Computed values

Task: estimate the PBEsol result for NiZnPb2 [P-3m1, #164] (remark: without LO-TO splitting).
Answer: top zone-centre optical mode 202 cm^-1

Q: What does LDA give for Cd5SeTe4 [I4/mmm, #139] (+2% uniaxial strain along [110])?
A: The density of states within about 0.2 eV of the Fermi energy is 0.451 states/eV per atom.

As measured, Li2SiO3 (Cmc21) has a density of 2.48 g/cm³ and a = 9.394, b = 5.404, c = 4.649 Å (298 K, diffraction, on the paper's own axes).
Q: What does PBEsol give for dilithium metasilicate (Li2SiO3) [Cmc21, #36]?
A: The density is 2.534 g/cm^3, the mean nearest-neighbor separation is 1.726 Å, the lattice constant a is 9.391 Å, the b is 5.382 Å, the c is 4.666 Å and the mean distance between the silicon site and the 4 closest atoms is 1.649 Å.

Task: estimate the PET-MAD-S 1.6 (machine-learned potential) result for cubic tin monophosphide (+4.5% uniaxial strain along [001], other dimensions held) (remark: without LO-TO splitting).
Answer: top zone-centre optical mode 104 cm^-1

Task: estimate the PBEsol result for an ultrathin sheet of magnesium dibromide (MgBr2).
Answer: CBM depth below vacuum 2.52 eV

Q: What does r²SCAN give for Ge3Si [R3m, #160]?
A: The volume is 22.2 Å^3/atom.

In experiments on Si3N4 (Fd-3m), the formation enthalpy is -776 kJ/mol (powder, oxide melt drop solution calorimetry).
Task: estimate the PET-MAD-S 1.6+D3(BJ) (machine-learned potential) result for gamma-trisilicon tetranitride [Fd-3m, #227].
Answer: heat of formation -1.23 eV/atom

Task: estimate the r²SCAN result for R8 germanium.
Answer: density of states within about 0.2 eV of the Fermi energy 0.069 states/eV per atom and total-energy difference E − E_P63/mmc 166.0 meV per atom

Q: What does SCAN give for an ultrathin sheet of InGaSeTe?
A: The harmonic mean of the directional hole effective masses is 0.209 m_0.

Q: What does r²SCAN give for TiTaC2 [R-3m, #166] (on the lattice of ZrTaC2)?
A: The density of states within about 0.2 eV of the Fermi energy is 0.316 states/eV per atom.

Q: What does PBEsol give for GaAlN2 [P3m1, #156] (-0.75% biaxial strain in the (0001) plane)?
A: The computed E_g^dir is 2.668 eV.

Task: estimate the SevenNet-0 (machine-learned potential) result for CoPtAsI [P3m1, #156].
Answer: C11 124.7 GPa, C12 110.6 GPa, C13 110.9 GPa, C33 194.1 GPa and C44 -35.84 GPa

Q: What does mBJ give for CaAl2HfO6 [Imm2] (at 6 GPa)?
A: The computed E_g^dir is 5.750 eV.

Experiment gives Ag2ZnGeS4 (tetragonal, I-42m) a band gap of 2.5 eV.
Q: What does PBE0@PBE give for kesterite Ag2ZnGeS4?
A: The computed E_g^dir is 2.716 eV.

Task: estimate the LDA result for Cs2PdC2 [P-3m1].
Answer: compression modulus 38 GPa

Q: What does r²SCAN give for tetragonal zirconium oxide sulfide [P4/nmm, #129] (-3% uniaxial strain along [110]) (remark: without LO-TO splitting)?
A: The top zone-centre optical mode is 618 cm^-1.

Q: What does PBEsol give for CaMgCrO4 [Fmm2, #42] (remark: not the ground state; doubtful)?
A: The density of states within about 0.4 eV of the Fermi energy is 0.463 states/eV per atom.

When CaMg2Bi2 (P-3m1) is measured, the bulk modulus is 36 GPa (resonant ultrasound spectroscopy).
Task: estimate the PBEsol+D3(BJ)-ATM result for CaMg2Bi2 [P-3m1].
Answer: compression modulus 42 GPa

Task: estimate the LDA result for AuCuSb [P4/nmm].
Answer: density of states within about 0.2 eV of the Fermi energy 0.328 states/eV per atom

Q: What does PBEsol give for KMgYN2 [P-4m2, #115]?
A: The lowest optical phonon frequency at Γ (imaginary shown as negative) is 44.42 cm^-1, the mean clamped-ion dielectric constant is 4.908 and the long-wavelength index of refraction (isotropic average) is 2.215.

Task: estimate the PBEsol result for In2GaP3 [P3m1, #156].
Answer: volume 23.6 Å^3/atom

Q: What does r²SCAN give for GaAl2PAs2 [Cm, #8] (-0.75% biaxial strain in the (001) plane)?
A: The electron band mass is 0.34 m_0.

Q: What does r2SCAN+rVV10 give for an ultrathin sheet of HfTiSe2Te2 (remark: doubtful)?
A: The work function φ is 4.99 eV.

Q: What does MACE-MPA-0 (machine-learned potential) give for IrPdSi2 [Pmc21]?
A: The volume is 14.7 Å^3/atom.